{"formula": "cubic CrAlCs2F6", "sg": "Fm-3m, No. 225", "xc": "r²SCAN+U", "remark": "the magnetic order is undecided", "largest atomic moment [μB]": 4.21, "magnetisation [T]": 0.36, "lead of parallel spins over the best other order [meV per magnetic atom]": 0.0}
{"formula": "orthorhombic ReCrB", "sg": "Ima2, No. 46", "xc": "DFT (r2SCAN)", "net magnetic moment [μB/atom]": 0.00}
{"formula": "Ti2NbRu", "sg": "Fm-3m", "xc": "DFT (r2SCAN)", "formation energy [eV/atom]": -0.27}
{"formula": "chernovite (YAsO4)", "xc": "DFT (PBE)", "volume [Å³/atom]": 13.5, "experimental value": "volume = 12.40 Å³/atom (diffraction)"}
{"formula": "trigonal SnLiSbSe3", "sg": "P3m1, No. 156", "xc": "hybrid DFT (HSE06)", "theoretical band gap [eV]": 0.37}
{"formula": "tetragonal SnGaCuSe4", "sg": "I-4, No. 82", "xc": "DD-r²SCANH with spin-orbit coupling", "theoretical band gap [eV]": 1.39, "experimental value": "SnGaCuSe4 (tetragonal): band gap = 1.42 eV"}
{"formula": "monoclinic TaLi3O4", "sg": "P2/c, No. 13", "case": "no spin", "xc": "DFT (r2SCAN)", "formation energy [eV/atom]": -2.71}
{"formula": "tetragonal MnMgBaN2", "sg": "P4/nmm, No. 129", "xc": "DFT (r2SCAN)", "largest atomic moment [μB]": 3.37, "magnetisation [T]": 0.00, "lead of parallel spins over the best other order [meV per magnetic atom]": -902}
{"formula": "orthorhombic Ir2Co7Gd3B6", "sg": "Cmmm, No. 65", "xc": "DFT (r2SCAN)", "density [g/cm³]": 10.72, "energy above competing phases [meV/atom]": 37, "cohesive energy [eV/atom]": 5.82, "states at Fermi level [per eV per atom]": 0.27}
{"formula": "trigonal Al2Ni2Si", "sg": "P-3m1, No. 164", "xc": "DFT (r2SCAN)", "net magnetic moment [μB/atom]": 0.00}
{"formula": "tetragonal Cu2CaO2", "sg": "I4_1/amd, No. 141", "xc": "r²SCAN+rVV10", "density [g/cm³]": 5.16, "energy above competing phases [meV/atom]": 86, "cohesive energy [eV/atom]": 4.80}
{"formula": "half-Heusler SnInLi", "xc": "hybrid DFT (HSE06)", "theoretical band gap [eV]": 0.11}
{"formula": "monoclinic YCF", "sg": "C2/m, No. 12", "xc": "r²SCAN+rVV10", "formation energy [eV/atom]": -2.17}
{"formula": "monoclinic V2NaKO6", "sg": "C2/c, No. 15", "xc": "DFT (PBE)", "volume [Å³/atom]": 15.8, "experimental value": "volume = 15.07 Å³/atom (296 K, diffraction)"}
{"formula": "triclinic BiPbO2F", "sg": "P-1, No. 2", "xc": "hybrid DFT (HSE06)", "theoretical band gap [eV]": 3.16}
{"formula": "VCoAsTe", "sg": "P3m1", "xc": "r²SCAN with spin-orbit coupling, self-consistent", "self-consistent anisotropy constant K in r2SCAN [MJ/m³]": 1.73, "self-consistent anisotropy energy per magnetic atom in r2SCAN [meV]": 0.384}
{"formula": "orthorhombic Li2RbBr3", "sg": "Cmc2_1, No. 36", "xc": "r²SCAN+rVV10", "theoretical least direct gap [eV]": 4.84}
{"formula": "orthorhombic FeSr2O3", "sg": "Immm, No. 71", "xc": "r²SCAN+U+rVV10", "largest atomic moment [μB]": 3.36, "magnetisation [T]": 0.00, "lead of parallel spins over the best other order [meV per magnetic atom]": -82, "experimental value": "FeSr2O3 (phase not stated): ordered moment = 3.1 μB (for Fe)"}
{"formula": "Hg5Ga2Si2Te11", "sg": "P1", "xc": "DFT (r2SCAN)", "net magnetic moment [μB/atom]": 0.00}
{"formula": "AgBi2O2I3", "sg": "P4/nmm", "case": "gap: HSE06, wavelength: 589, thickness: 500", "xc": "r²SCAN+rVV10 with independent particles and HSE06's gap", "spread of the onset of absorption between polarisations [eV]": 0.46, "absorption coefficient at 589 nm [per μm]": 0.26, "limiting solar efficiency of a film 500 nm thick [%]": 8.9, "electronic permittivity by independent particles": 6.66}
{"formula": "hexagonal Zn3AuRh2U3", "sg": "P-62m, No. 189", "case": "element: H", "xc": "DFT (r2SCAN)", "mean binding energy of H in the voids [eV per atom]": 0.08, "swelling on filling with H [%]": 5.5, "H atoms taken up per formula unit": 2, "energy above rivals once filled with H [meV per atom]": 87, "volume that each H atom adds [Å³]": 4.9}
{"formula": "hexagonal PbPdLu", "sg": "P-62m, No. 189", "xc": "DFT (r2SCAN)", "density [g/cm³]": 12.44, "energy above competing phases [meV/atom]": -20, "cohesive energy [eV/atom]": 4.48, "states at Fermi level [per eV per atom]": 0.32}
{"formula": "trigonal Be4Eu3Si2As2", "sg": "P-3m1, No. 164", "xc": "r²SCAN+rVV10", "shear modulus [GPa]": 55.1, "Young's modulus [GPa]": 131}
{"formula": "hexagonal ZnBaOSe", "sg": "P6_3mc, No. 186", "xc": "DFT (r2SCAN)", "formation energy [eV/atom]": -1.97}
{"formula": "tetragonal Ga2Cd2Sr", "sg": "I4/mmm, No. 139", "xc": "DFT (r2SCAN)", "volume [Å³/atom]": 23.4}
{"formula": "Mn3FeTe4", "sg": "I-42m", "xc": "r²SCAN+rVV10", "volume [Å³/atom]": 28.1}
{"formula": "monoclinic MnRaO2", "sg": "C2/c, No. 15", "xc": "r²SCAN+U", "volume [Å³/atom]": 18.2}
{"formula": "hexagonal CuMn2PSe", "sg": "P-6m2, No. 187", "xc": "the learned potential PET-OMATPES, at its own relaxed structure and not DFT's", "volume in a learned potential, at its own relaxed structure [Å³ per atom]": 17.19, "formation energy in a learned potential, at its own relaxed structures [eV per atom]": -0.507, "energy above rivals in a learned potential, at its own relaxed structures [meV per atom]": 119}
{"formula": "orthorhombic Be2HgO3", "sg": "Cmmm, No. 65", "xc": "DFT (r2SCAN)", "volume [Å³/atom]": 10.9}
{"formula": "monoclinic MnB2O4", "sg": "C2/c, No. 15", "xc": "r²SCAN+U+rVV10", "net magnetic moment [μB/atom]": 0.00}
{"formula": "cubic TaKO3", "sg": "Pm-3m, No. 221", "xc": "DFT (PBE)", "bulk modulus [GPa]": 188, "experimental value": "bulk modulus = 230 GPa"}
{"formula": "Cs2MoF4", "sg": "P4/mmm", "xc": "r²SCAN+U", "volume [Å³/atom]": 25.6}